Simulation summary

With BEEF-vdW, we obtain for V6Ga2C in I4/mmm ((100) in-plane biaxial strain of +1.5%) (remark: doubtful: the cells may differ in a second way, such as a distortion that only some of them made, so their differences needn't come from the stated change) an electronic density of states near the Fermi level (within about 0.2 eV) of 0.729 states/eV per atom.
Calculations on ZrTi5AlAs2 in Amm2 with DFT-LDA yield an electronic density of states near the Fermi level (within about 0.2 eV) of 0.459 states/eV per atom.
With WC, we obtain for HfAgZn2 in Fm-3m (cell parameters taken from LaAgZn2) an electronic density of states near the Fermi level (within about 0.2 eV) of 0.529 states/eV per atom and a Fermi-surface average of v_F of 5.368 10⁵ m/s.
With DFT (PBEsol), we obtain for MgHf2C in R3m (cell parameters taken from MgTi2C) an electronic density of states near the Fermi level (within about 0.2 eV) of 0.684 states/eV per atom, a Fermi-surface average of v_F of 2.907 10⁵ m/s, a C11 of 292.1 GPa, a C12 of 134.0 GPa, a C13 of 113.9 GPa and a C33 of 275.1 GPa.
Calculations on Ti5Ta in P-62m (+2.4% uniaxial strain along [0001], other dimensions held) with HSE12s yield an electronic density of states near the Fermi level (within about 0.2 eV) of 1.069 states/eV per atom, a total energy per atom referenced to zero strain of 8.604 meV per atom and a σ (uniaxial, tension positive) of 6.432 GPa.
Calculations on Ba2Pd6SiAs in R-3m with DFT (PBEsol) yield an electronic density of states near the Fermi level (within about 0.2 eV) of 0.404 states/eV per atom, a shear modulus (VRH average) of 27.36 GPa, a Hill-averaged Young's modulus of 75.24 GPa, a C11 of 152.3 GPa, a C12 of 77.79 GPa and a C13 of 76.61 GPa.
Calculations on Si2S3 in P-31m with LAK yield an electronic density of states near the Fermi level (within about 0.2 eV) of 0.306 states/eV per atom.
With hybrid DFT (HSE06), we obtain for Ag8Ni in I4/mmm an electronic density of states near the Fermi level (within about 0.2 eV) of 0.250 states/eV per atom.
Calculations on AsP in C2/m with WC yield an electronic density of states near the Fermi level (within about 0.2 eV) of 0.106 states/eV per atom.
With BEEF-vdW, we obtain for LaY3Ag2 in P4/mmm (uniaxial strain ε = +2.4% along [110]) an electronic density of states near the Fermi level (within about 0.2 eV) of 1.275 states/eV per atom, a total energy per atom referenced to zero strain of 2.884 meV per atom and a σ (uniaxial, tension positive) of 1.361 GPa.
With DFT (PBEsol), we obtain for Co4PtAl5 in P4/mmm (ε_biax = +1.6% in the (001) plane, all other strains zero) an electronic density of states near the Fermi level (within about 0.2 eV) of 0.431 states/eV per atom, a total energy per atom referenced to zero strain of 7.938 meV per atom and a mean in-plane stress σ_∥ (positive = tensile) of 6.504 GPa.
With WC, we obtain for CuGeF6 in R-3 (cell parameters taken from CuSiF6) an electronic density of states near the Fermi level (within about 0.2 eV) of 0.628 states/eV per atom, a DOS spin polarization near E_F of -100 % and a maximum site-projected spin moment of 0.736 μB.
Calculations on RuNi4Si5 in Cmmm with DFT (r2SCAN) yield an electronic density of states near the Fermi level (within about 0.2 eV) of 0.313 states/eV per atom.
Calculations on Ti2ZrSe2Te4 in P3m1 with rVV10 yield an electronic density of states near the Fermi level (within about 0.2 eV) of 0.713 states/eV per atom.
Calculations on orthorhombic NiGe (under +2.4% shear between [100] and [001]) with SOGGA11 yield an electronic density of states near the Fermi level (within about 0.2 eV) of 0.327 states/eV per atom.
Calculations on LiCuAg3Zn4 in Imm2 ((010) in-plane biaxial strain of +1%) with r2SCAN+SOC yield an electronic density of states near the Fermi level (within about 0.2 eV) of 0.257 states/eV per atom.
With r2SCAN-L, we obtain for Sc3Ir2Zn in P4/mmm (cell parameters taken from Sc3Co2Zn) an electronic density of states near the Fermi level (within about 0.2 eV) of 0.330 states/eV per atom.
Calculations on Fe7RhNi2 in P3m1 with DFT-LDA (remark: doubtful) yield an electronic density of states near the Fermi level (within about 0.2 eV) of 1.364 states/eV per atom, a DOS spin polarization near E_F of -6.79 % and a maximum site-projected spin moment of 2.205 μB.
With DFT (PBEsol), we obtain for SrPbZrVO6 in F-43m (on the lattice of SrCaZrVO6) an electronic density of states near the Fermi level (within about 0.2 eV) of 0.324 states/eV per atom, a DOS spin polarization near E_F of 83.34 % and a maximum site-projected spin moment of 0.689 μB.
Calculations on YAuZn2Ge in I4mm (cell parameters taken from CaAuZn2Ge) with PBEsol+SOC yield an electronic density of states near the Fermi level (within about 0.2 eV) of 0.367 states/eV per atom.
With DFT (r2SCAN), we obtain for Sr2Au2Bi in Immm an electronic density of states near the Fermi level (within about 0.2 eV) of 0.377 states/eV per atom.
With DFT-LDA, we obtain for YGa3 in Pm-3m (-3% biaxial strain in the (001) plane, other dimensions held) an electronic density of states near the Fermi level (within about 0.2 eV) of 0.394 states/eV per atom, a total energy per atom referenced to zero strain of 23.56 meV per atom and a mean in-plane stress σ_∥ (positive = tensile) of -7.289 GPa.
With DFT-LDA, we obtain for CoNi4Cu3 in Cmmm (on the lattice of CoNi4Ag3) an electronic density of states near the Fermi level (within about 0.2 eV) of 1.261 states/eV per atom, a DOS spin polarization near E_F of -70.17 % and a maximum site-projected spin moment of 1.889 μB.
With r2SCAN-L, we obtain for Mo3Co2Cu3 in R32 an electronic density of states near the Fermi level (within about 0.2 eV) of 0.994 states/eV per atom.
With DFT-LDA, we obtain for NbRuCoTi in F-43m (remark: not the ground state) an electronic density of states near the Fermi level (within about 0.2 eV) of 1.039 states/eV per atom, a Fermi-surface average of v_F of 2.785 10⁵ m/s, a DOS spin polarization near E_F of 1.25 % and a maximum site-projected spin moment of 0.947 μB.
Calculations on Ba2Cu3O5 in Immm with OFR2 yield an electronic density of states near the Fermi level (within about 0.2 eV) of 0.302 states/eV per atom.
Calculations on TiW2S2Se4 in P3m1 with MS2 yield an electronic density of states near the Fermi level (within about 0.2 eV) of 0.254 states/eV per atom.
Calculations on Hf2OCl5 in I4/mmm ((001) in-plane biaxial strain of -1%) with hybrid DFT (HSE06) yield an electronic density of states near the Fermi level (within about 0.2 eV) of 0.236 states/eV per atom.
Calculations on YNiAl2 in Cmcm with optB86b-vdW+U+SOC yield an electronic density of states near the Fermi level (within about 0.2 eV) of 0.474 states/eV per atom.
With DFT (r2SCAN), we obtain for ReTe2 in P63/mmc an electronic density of states near the Fermi level (within about 0.2 eV) of 0.703 states/eV per atom.
As measured, UGe2 (Cmmm) has an ordered moment of 1.42 μB (for U). Calculations on UGe2 in Cmmm with DFT-LDA yield an electronic density of states near the Fermi level (within about 0.2 eV) of 1.831 states/eV per atom, a DOS spin polarization near E_F of 52.05 % and a maximum site-projected spin moment of 1.283 μB.
With DFT (r2SCAN), we obtain for CdTa2Mo in P4/mmm (remark: doubtful) an electronic density of states near the Fermi level (within about 0.2 eV) of 0.335 states/eV per atom and a Fermi-surface average of v_F of 3.024 10⁵ m/s.